Simulation summary

Formula; Symmetry; System; Theory; Remark; Top optical phonon [cm⁻¹]; lab value
Mg2ZnPb3Se3Te3; P31m, #157; -; HSE; without LO-TO splitting; 242; -
Cd4HgZnSe6; P3m1; -; Stillinger-Weber (force field); without LO-TO splitting; 309; -
ZrFeRhGa; F-43m; -; r²SCAN; without LO-TO splitting; 235; -
CsCl-type RuSi; Pm-3m, #221; -3.6% uniaxial strain along [111], other dimensions held; PET-OMAD-S (machine-learned potential); without LO-TO splitting; 333; -
La2O3; R-3, #148; -; GGA-PBEsol; without LO-TO splitting; 537; La2O3 (P-3m1): highest zone-centre phonon 408 cm⁻¹ (single crystal, Raman spectroscopy)
BiAsSe; C2/m, #12; at 2 GPa; rVV10; without LO-TO splitting; 202; -
CdTlPSe; R3m, #160; -; GAM; without LO-TO splitting; 250; -
AlAu3; Pm-3m, #221; -; vdW-DF-cx; without LO-TO splitting; 172; -
BaCa2P2; P-3m1, #164; -; PET-OMAD-S (machine-learned potential); without LO-TO splitting; 246; -
BaPd2Sn2; C2/m, #12; -; GGA-PBEsol; without LO-TO splitting; 185; -
LiScNiSi; F-43m, #216; +2.4% biaxial strain in the (001) plane; PET-OMat-S (machine-learned potential); without LO-TO splitting; 436; -
Na2Au2SnPbO4; C2, #5; -; GGA-PBEsol; without LO-TO splitting; 564; -
CaMg2P2O8; P-3, #147; -; r2SCAN+D4; without LO-TO splitting; 1203; -
Hg4SnSe3Te2; R3m, #160; -; r²SCAN; without LO-TO splitting; 153; -
MnFeNiGa; F-43m, #216; -; r²SCAN; without LO-TO splitting; 271; -
hexagonal CdTe; -; -; PET-MAD-S 1.6 (machine-learned potential); without LO-TO splitting; 142; CdTe (F-43m): highest zone-centre phonon 141 cm⁻¹ (Raman scattering)
Cu2BeSiS3Se; Cm, #8; -; GGA-PBEsol; without LO-TO splitting; 558; -
gamma-TeO2; P212121; -3.6% uniaxial strain along [100]; r²SCAN; without LO-TO splitting; 813; TeO2 (P41212): highest zone-centre phonon 786 cm⁻¹ (at 85 K, by Raman scattering, on a single crystal)
In2AlN3; P-3m1, #164; at 6 GPa; GGA-PBEsol; without LO-TO splitting; 628; -
AlSb; F-43m; +1.5% shear strain between [110] and [001]; PET-OMAD-S (machine-learned potential); without LO-TO splitting; 312; unstrained AlSb (F-43m): highest zone-centre phonon 319 cm⁻¹ (infrared reststrahlen reflectivity)
TlNbO4; Pnc2, #30; on the lattice of InNbO4; GGA-PBEsol; without LO-TO splitting; 834; -
Pb2Hg4Se3S3; P1; +3% biaxial strain in the (001) plane, other dimensions held; GGA-PBEsol; without LO-TO splitting; 252; -
Tl2CdSnTe3Se; Cm, #8; -; PET-MAD-S 1.6 (machine-learned potential); without LO-TO splitting; 141; -
WMoO6; R3m; -; GGA-PBEsol; without LO-TO splitting; 1041; -